formula & space group & system & theory & remark & result & expt. \\
\hline
BaNb$_{2}$O$_{6}$ & C2/m, No. 12 & - & HISS & - & atomic volume 15.5 Å3/atom & BaNb2O6 (P21/c): volume = 13.86 Å³/atom (diffraction) \\
Zn4TeSe3 & Pm-3m & - & PET-OMat-S (machine-learned potential) & - & atomic volume 20.8 Å3/atom & - \\
AcNaSe$_{2}$Sr$_{2}$Te$_{2}$ & P2/m, No. 10 & +3% strain along [010], no Poisson relaxation & HSE06 & - & calculated band gap 2.13 eV & - \\
Ca$_{2}$Cl$_{2}$HgO$_{2}$ & C2/m, No. 12 & - & r²SCAN & without LO-TO splitting & top zone-centre optical mode 602 cm⁻¹ & - \\
Al$_{3}$As$_{4}$B & Pmm2, No. 25 & in the Al$_{3}$BP$_{4}$ lattice & rMGGAC & - & calculated smallest valence-to-conduction band gap at the same k-point 1.332 eV & - \\
Pt$_{3}$W$_{2}$ & I4/mmm, No. 139 & in the Cr$_{2}$Pt$_{3}$ lattice & PET-OMat-S (machine-learned potential) & without LO-TO splitting & top zone-centre optical mode 234 cm⁻¹ & - \\
GeTaV & P$\bar{6}$2m, No. 189 & - & r²SCAN & - & density of electronic states g(E) within roughly 0.2 eV on either side of the Fermi level 0.240 states/eV per atom; spin polarisation of the electronic states near the Fermi level -23.96 %; largest atomic spin magnetic moment 1.357 μ_B; ΔE (vs. P4/nmm phase) -0.97 meV/atom & - \\
Al$_{4}$As$_{4}$InSb & R3m, No. 160 & - & GFN1-xTB (tight binding) & - & atomic volume 23.2 Å3/atom & - \\
Hf$_{3}$Se$_{5}$Te & R3, No. 146 & - & r²SCAN+D3(BJ) & - & formation energy from the elements -1.45 eV per atom & - \\
LuO$_{6}$Y$_{3}$ & P3m1, No. 156 & - & WC & - & calculated band gap 4.11 eV & - \\
GePd$_{2}$Pt$_{2}$ & Pm, No. 6 & - & HSE06 & - & atomic volume 15.8 Å3/atom & - \\
MgSc$_{2}$Se$_{4}$ & R$\bar{3}$m, No. 166 & - & r²SCAN+D3(BJ) & doubtful & CBM effective mass 1.85 m₀ & - \\
MoNbS$_{2}$Se$_{2}$ & P$\bar{6}$m2, No. 187 & in the MoVS$_{2}$Se$_{2}$ lattice & rVV10 & - & mean nearest-neighbour distance 2.518 Å; average nearest-neighbor distance at the 6-coordinate Nb site 2.483 Å & - \\
Ag$_{2}$CaSe$_{2}$ & P$\bar{3}$m1, No. 164 & - & r²SCAN & - & calculated band gap 1.04 eV & - \\
CuCdAlS3 & Cm & -1% biaxial strain in the (001) plane & r²SCAN & - & atomic volume 20.3 Å3/atom & - \\
CuLaSe$_{3}$Sr & P2$_{1}$/m, No. 11 & - & r²SCAN+D3(BJ) & - & calculated smallest valence-to-conduction band gap at the same k-point 0.886 eV & - \\
Li$_{2}$MgS$_{4}$Sn & P2/m, No. 10 & in the Li$_{2}$MgSnSe$_{4}$ lattice & HISS & - & calculated smallest valence-to-conduction band gap at the same k-point 2.355 eV & - \\
In4PSb3 & R3m & - & PET-OMAD-S (machine-learned potential) & - & G$_{VRH}$ 20.51 GPa; aggregate Young's modulus Y (VRH) 53.46 GPa; elastic stiffness coefficient c$_{11}$ 75.93 GPa; elastic stiffness coefficient c$_{12}$ 30.37 GPa; elastic stiffness coefficient c$_{13}$ 27.86 GPa; elastic stiffness coefficient c$_{33}$ 83.84 GPa & - \\
YPd6Al & P4/mmm & - & r²SCAN-L & - & density of electronic states g(E) within roughly 0.2 eV on either side of the Fermi level 0.676 states/eV per atom & - \\
Fe$_{7}$Ni & Im$\bar{3}$m, No. 229 & - & r²SCAN & - & atomic volume 11.6 Å3/atom & - \\
Cu$_{2}$Si & P$\bar{6}$2m, No. 189 & - & MACE-MPA-0 (machine-learned potential) & - & elastic stiffness coefficient c$_{44}$ 21.32 GPa; Poisson's ratio (Voigt–Reuss–Hill average) 0.380; longitudinal sound velocity v$_{l}$ (polycrystalline) 4.869 km/s; v$_{t}$ (polycrystal) 2.142 km/s; Debye temperature (elastic) 311.7 K & - \\
MoPdZr$_{2}$ & P4/mmm, No. 123 & - & PBEsol & - & directionally averaged resistivity–mean free path product 13.01 10⁻¹⁶ Ω m²; basal-plane ρλ 12.15 10⁻¹⁶ Ω m²; bulk resistivity × MFP, c direction 15.15 10⁻¹⁶ Ω m²; Poisson's ratio (Voigt–Reuss–Hill average) 0.355; longitudinal sound velocity v$_{l}$ (polycrystalline) 5.038 km/s; v$_{t}$ (polycrystal) 2.386 km/s & - \\
ZrTiGe & P4/nmm & - & r²SCAN & - & lattice parameter along the a axis 3.831 Å; lattice parameter c 7.413 Å; calculated density 6.463 g/cm3; mean nearest-neighbour distance 2.742 Å; mean nearest-neighbour (NN) distance of germanium for a coordination number of 9 2.768 Å & - \\
As$_{2}$Be$_{2}$Zn & P3m1, No. 156 & - & r²SCAN & - & calculated band gap 0.24 eV & - \\
La$_{2}$PdSi$_{3}$ & Pmm2, No. 25 & - & r²SCAN & - & lowest ω$_{opt}$(Γ) (< 0 if imaginary) 87.00 cm⁻¹ & - \\
BiGa$_{3}$S$_{2}$Te$_{4}$ & R3m, No. 160 & - & LDA & doubtful: it includes the strain energy of another functional's geometry & formation energy from the elements -0.22 eV per atom & - \\
TiIrCoAl & F-43m & at 16 GPa & WC & - & atomic volume 12.4 Å3/atom & - \\
WMo2 & Fmmm & - & r²SCAN & - & v$_{t}$ (polycrystal) 3.240 km/s; Debye temperature (elastic) 429.0 K & - \\
Al$_{2}$NiSrZn & I4mm, No. 107 & - & PBEsol & - & formation energy from the elements -0.32 eV per atom & - \\
Ba2AuAs & R-3m & - & HSE06 & - & calculated band gap 1.11 eV & - \\
Ag$_{2}$Au$_{2}$Sn & Cm, No. 8 & - & r²SCAN & - & calculated band gap 0.00 eV & - \\
Lu4N3 & I4/mmm & - & WC & - & density of electronic states g(E) within roughly 0.2 eV on either side of the Fermi level 0.282 states/eV per atom & - \\